Simulation summary

Sm$_{2}$ZnIn (P4/mmm, #123)
functional: DFT (PBEsol)
formation energy from the elements: -0.39 eV/atom

SrPtCu4 (P-6m2)
functional: r2SCAN meta-GGA
formation energy from the elements: -0.26 eV/atom

NaAgSeTe2 (C2/c)
functional: HSE06 hybrid DFT
formation energy from the elements: -0.32 eV/atom

ordered Sr$_{2}$Ge$_{0.5}$Sn$_{0.5}$ (R-3m, #166)
functional: DFT-LDA
formation energy from the elements: -0.58 eV/atom

Ta$_{2}$Mo$_{5}$ (I4/mmm, #139)
functional: PET-MAD-S 1.6 (machine-learned potential)
formation energy from the elements: -0.07 eV/atom

SrBeSbH (P3m1, #156)
functional: AM05
formation energy from the elements: -0.58 eV/atom

NiNb2O6 (C2/m)
functional: WC
remark: doubtful: it includes the strain energy of another functional's geometry
formation energy from the elements: -2.21 eV/atom

inverse Heusler Ti$_{2}$CoSi
functional: r2SCAN meta-GGA
formation energy from the elements: -0.40 eV/atom

V$_{6}$CoSe$_{2}$ (P-62m, #189)
functional: DFT (PBEsol)
formation energy from the elements: -0.26 eV/atom

MgV$_{2}$Cl$_{6}$ (C2/m, #12)
functional: HSE06+D3(BJ)
remark: not the ground state
formation energy from the elements: -1.95 eV/atom

SrSi$_{2}$ (P6$_{3}$/mmc, #194)
functional: DFT-LDA
formation energy from the elements: -0.41 eV/atom
observed: SrSi2 (I41/amd): formation enthalpy -120.9 kJ/mol, or -0.4177 eV/atom (298 K, Knudsen effusion mass spectrometry and weight loss)

RhNiCu$_{2}$ (Fm-3m, #225)
functional: DFT (PBEsol)
formation energy from the elements: 0.16 eV/atom

MgCdZn$_{4}$Se$_{2}$Te$_{4}$ (C222, #21)
functional: DFT-LDA
formation energy from the elements: -0.42 eV/atom

Rh$_{2}$ZnGa (P4/mmm, #123)
functional: r2SCAN meta-GGA
formation energy from the elements: -0.66 eV/atom

Mg$_{2}$BeHgS$_{4}$ (R3m, #160)
functional: r2SCAN meta-GGA
formation energy from the elements: -1.10 eV/atom

In2STe2 (Imm2)
functional: SCAN+rVV10
formation energy from the elements: -0.45 eV/atom

Zn$_{7}$S$_{2}$Se$_{2}$Te$_{3}$ (R3m, #160)
functional: PET-OMat-S (machine-learned potential)
formation energy from the elements: -0.59 eV/atom

CsK4CuO2Se (P4/mmm)
functional: mBEEF
formation energy from the elements: -1.23 eV/atom

V$_{2}$C (R-3m, #166)
functional: DFT-LDA
formation energy from the elements: -0.44 eV/atom
observed: V2C (phase not stated): formation enthalpy -147.4 kJ/mol

Sc3Sb2S (Immm)
functional: PET-OMAD-S (machine-learned potential)
formation energy from the elements: -1.30 eV/atom

BaCu2Te2 (P-3m1)
functional: HSE06 hybrid DFT
formation energy from the elements: -0.89 eV/atom

Cs$_{2}$TlGaCl$_{6}$ (Fm-3m, #225)
functional: BEEF-vdW
formation energy from the elements: -1.63 eV/atom

AuLi2Zn (F-43m)
functional: RPA@r²SCAN
formation energy from the elements: -0.39 eV/atom

Hf$_{2}$VCN$_{2}$ (Imm2, #44)
functional: HSE06 hybrid DFT
remark: not the ground state; doubtful: it includes the strain energy of another functional's geometry
formation energy from the elements: -1.28 eV/atom